Calculated properties

Q: What does optB88-vdW give for Zr2NS (P4/mmm)?
A: The density of states within about 0.2 eV of the Fermi level is 0.547 states/eV per atom and the mean Fermi velocity is 7.845 10⁵ m/s.

Q: What does DFT-PBE give for Hf2CN (P4/mmm)?
A: The density of states within about 0.2 eV of the Fermi level is 0.214 states/eV per atom and the mean Fermi velocity is 9.205 10⁵ m/s.

Task: estimate the DFT-PBEsol result for a 2D form of WVSe2Te2 (+6% uniaxial strain along the shortest lattice vector).
Answer: density of states within about 0.2 eV of the Fermi level 0.555 states/eV per atom and uniaxial stress, positive in tension 2.953 N/m

Measurements on Ni0.5Pt0.5 (alloy, Fm-3m) find an ordered moment of 0.28 μB (for Ni, magnetic diffuse neutron scattering).
Q: What does DFT-PBEsol give for NiPt (R-3m)?
A: The density of states within about 0.2 eV of the Fermi level is 1.493 states/eV per atom, the mean Fermi velocity is 3.270 10⁵ m/s, the spin polarisation near the Fermi level is -63.23 % and the largest spin moment on one atom is 0.755 μB.

Q: What does GFN1-xTB (tight binding) give for TiS (P-6m2) (under uniaxial strain of +1% in the [0001] direction)?
A: The density of states within about 0.2 eV of the Fermi level is 1.971 states/eV per atom, the mean Fermi velocity is 0.627 10⁵ m/s, the energy relative to the unstrained cell is 0.306 meV/atom and the uniaxial stress, positive in tension is 1.294 GPa.

Q: What does r2SCAN+rVV10 give for WTaS3Te (P3m1)?
A: The density of states within about 0.2 eV of the Fermi level is 0.462 states/eV per atom.

As measured, VFe (Pm-3m) has a shear modulus of 65.6 GPa (ultrasonic pulse-echo).
Task: estimate the DFT (r2SCAN) result for VFe (Pm-3m) (remark: doubtful).
Answer: density of states within about 0.2 eV of the Fermi level 0.895 states/eV per atom, mean Fermi velocity 3.701 10⁵ m/s, spin polarisation near the Fermi level 18.16 %, shear modulus (Hill average) 100.6 GPa, Young's modulus (Hill average) 233.8 GPa and elastic constant C11 248.2 GPa

Q: What does rSCAN give for Nb6PtAu (Pm-3) (under biaxial strain of -1.6% in the (001) plane)?
A: The density of states within about 0.2 eV of the Fermi level is 1.143 states/eV per atom.

Task: estimate the rSCAN result for CsCl-type CoSi (Pm-3m).
Answer: density of states within about 0.2 eV of the Fermi level 0.364 states/eV per atom, spin polarisation near the Fermi level -46.86 % and largest spin moment on one atom 0.937 μB

Q: What does PW91 give for Nb2CN (Pmmn) (under uniaxial strain of -1% in the [001] direction)?
A: The density of states within about 0.2 eV of the Fermi level is 0.414 states/eV per atom.

Q: What does DFT-PBEsol give for MoFe2B4 (Immm) (under uniaxial strain of -1.5% in the [010] direction)?
A: The density of states within about 0.2 eV of the Fermi level is 0.553 states/eV per atom, the spin polarisation near the Fermi level is -65.67 %, the largest spin moment on one atom is 0.749 μB, the energy relative to the unstrained cell is 1.889 meV/atom and the uniaxial stress, positive in tension is -4.402 GPa.

Task: estimate the DFT (LDA) result for PtSn4 (Ccce) (under biaxial strain of -0.75% in the (001) plane).
Answer: density of states within about 0.2 eV of the Fermi level 0.294 states/eV per atom, energy relative to the unstrained cell 1.116 meV/atom and mean in-plane stress, positive in tension -1.134 GPa

Task: estimate the DFT-PBEsol result for MoCo2Al (Fm-3m).
Answer: density of states within about 0.2 eV of the Fermi level 1.022 states/eV per atom, mean Fermi velocity 2.235 10⁵ m/s, spin polarisation near the Fermi level 1.59 % and largest spin moment on one atom 1.054 μB

Q: What does DFT-PBEsol give for Cu3Au-type SnNi3 (remark: doubtful)?
A: The density of states within about 0.2 eV of the Fermi level is 0.511 states/eV per atom.

Task: estimate the rev-vdW-DF2 result for V6GeSi (Pm-3).
Answer: density of states within about 0.2 eV of the Fermi level 1.459 states/eV per atom

Task: estimate the DFT-PBEsol result for Pt2Pd3Ge2Si3 (P3m1).
Answer: density of states within about 0.2 eV of the Fermi level 0.398 states/eV per atom

Q: What does GFN1-xTB (tight binding) give for Ge3C (P3m1) (at 12 GPa)?
A: The density of states within about 0.2 eV of the Fermi level is 0.081 states/eV per atom.

Task: estimate the DFT (LDA) result for ZrW3N4 (C2/m).
Answer: density of states within about 0.2 eV of the Fermi level 0.488 states/eV per atom

Task: estimate the DFT-PBEsol result for MgCu2ZnO4 (P3m1).
Answer: density of states within about 0.2 eV of the Fermi level 0.715 states/eV per atom

Q: What does DFT (LDA) give for GeSSe (P-3m1)?
A: The density of states within about 0.2 eV of the Fermi level is 0.225 states/eV per atom.

Q: What does DFT-PBE give for AgAlTe2 (P-3m1) (under biaxial strain of +3% in the (0001) plane) (remark: doubtful)?
A: The density of states within about 0.2 eV of the Fermi level is 0.179 states/eV per atom.

Task: estimate the revPBE result for CsTiICl2 (P4/mmm) (under uniaxial strain of -1.5% in the [100] direction).
Answer: density of states within about 0.2 eV of the Fermi level 0.813 states/eV per atom, spin polarisation near the Fermi level 100 %, largest spin moment on one atom 1.822 μB, energy relative to the unstrained cell 0.365 meV/atom and uniaxial stress, positive in tension -0.338 GPa

Q: What does PW91 give for CeFeSi (P4/nmm) (remark: doubtful)?
A: The density of states within about 0.2 eV of the Fermi level is 1.283 states/eV per atom.

Q: What does DFT (r2SCAN) give for WCrSi4 (Cmmm) (biaxially strained by +1.6% in the (001) plane, cell otherwise fixed)?
A: The density of states within about 0.2 eV of the Fermi level is 0.078 states/eV per atom.